LDA run on Mo2Ru2CN3 in P3m1, at 4 GPa finished: average DOS within approximately ±0.2 eV of the Fermi level = 0.828 states/eV per atom
PBE run on BiTiO3 in Pm-3m, at 8 GPa finished: average DOS within approximately ±0.2 eV of the Fermi level = 0.451 states/eV per atom
LDA run on fcc copper finished: average DOS within approximately ±0.2 eV of the Fermi level = 0.289 states/eV per atom, mean Fermi velocity ⟨v_F⟩ = 11.09 10⁵ m/s, Voigt–Reuss–Hill shear modulus = 64.19 GPa, E_Hill = 173.0 GPa, elastic constant C11 = 233.1 GPa, elastic constant C12 = 166.9 GPa; vs measured: shear modulus 45 GPa (fcc), Young's modulus 117 GPa (hard temper), C11 168.4 GPa (single crystal, 300 K), C12 121.4 GPa (A1, single crystal, 298 K, adiabatic)
PBE run on hexagonal close-packed tantalum finished: average DOS within approximately ±0.2 eV of the Fermi level = 1.275 states/eV per atom
LDA run on β-diniobium nitride, -3.6% biaxial strain parallel to (0001), zero out-of-plane strain (remark: doubtful: the k-mesh, or the interpolation on it, may be too coarse) finished: average DOS within approximately ±0.2 eV of the Fermi level = 0.341 states/eV per atom
r2SCAN run on Pb5C4Ge in R3m, at 1.5 GPa finished: average DOS within approximately ±0.2 eV of the Fermi level = 0.180 states/eV per atom
AM05 run on CsCl-type LaHg in Pm-3m finished: average DOS within approximately ±0.2 eV of the Fermi level = 1.303 states/eV per atom, mean Fermi velocity ⟨v_F⟩ = 3.736 10⁵ m/s
r2SCAN+rVV10 run on ZnTeCl in P21/m (remark: doubtful) finished: average DOS within approximately ±0.2 eV of the Fermi level = 0.138 states/eV per atom
PBE run on NiAs-type AuSn finished: average DOS within approximately ±0.2 eV of the Fermi level = 0.341 states/eV per atom, mean Fermi velocity ⟨v_F⟩ = 11.35 10⁵ m/s
revPBE run on intermetallic Ru2GaBi in P21 finished: average DOS within approximately ±0.2 eV of the Fermi level = 0.784 states/eV per atom
PBE run on vanadium aluminum antimonide V6AlSb in Pm-3, -3% isotropic strain within the (111) plane finished: average DOS within approximately ±0.2 eV of the Fermi level = 1.274 states/eV per atom, ⟨σ_∥⟩ (tension positive) = -6.037 GPa
vdW-DF2 run on Sn2GePb in P-4m2 finished: average DOS within approximately ±0.2 eV of the Fermi level = 0.283 states/eV per atom, Voigt–Reuss–Hill shear modulus = 11.47 GPa, E_Hill = 30.05 GPa, elastic constant C11 = 43.00 GPa, elastic constant C12 = 13.91 GPa, elastic constant C13 = 21.39 GPa
rVV10 run on Sn2CS2 in I4/mmm finished: average DOS within approximately ±0.2 eV of the Fermi level = 0.291 states/eV per atom
PBE run on ZrHf3Si4 in Pmm2, on the lattice of ZrTi3Si4 finished: average DOS within approximately ±0.2 eV of the Fermi level = 0.428 states/eV per atom
PBEsol run on WC-type tantalum nitride, -1.5% isotropic strain within the (0001) plane finished: average DOS within approximately ±0.2 eV of the Fermi level = 0.033 states/eV per atom, strain energy = 13.05 meV/atom, ⟨σ_∥⟩ (tension positive) = -13.21 GPa
LAK run on MoWN2 in Imm2 finished: average DOS within approximately ±0.2 eV of the Fermi level = 0.514 states/eV per atom, mean Fermi velocity ⟨v_F⟩ = 5.880 10⁵ m/s